Simulation summary

We ran PBEsol0 on Al2BN2P [No. 44] (keeping the Ga2BN2P lattice) and found that its theoretical band gap is 2.56 eV. We ran r2SCAN on C54 titanium disilicide [No. 70] (biaxially strained by -1.6% in the (100) plane) and found that its volume is 13.6 Å³ per atom. In the lab, unstrained TiSi2 (Fddd) shows a volume of 14.14 Å³/atom (diffraction). When 2H-tungsten diselenide (biaxially strained by +0.75% in the (0001) plane) is calculated with GFN1-xTB (tight binding), the theoretical band gap is 1.36 eV. Experimentally, unstrained WSe2 (2H, P63/mmc) has a band gap of 1.3 eV (time-resolved ARPES). When GaAlInB2N5 [No. 8] (biaxially strained by -0.8% in the (001) plane) is calculated with HSE06, the theoretical smallest direct gap is 3.269 eV.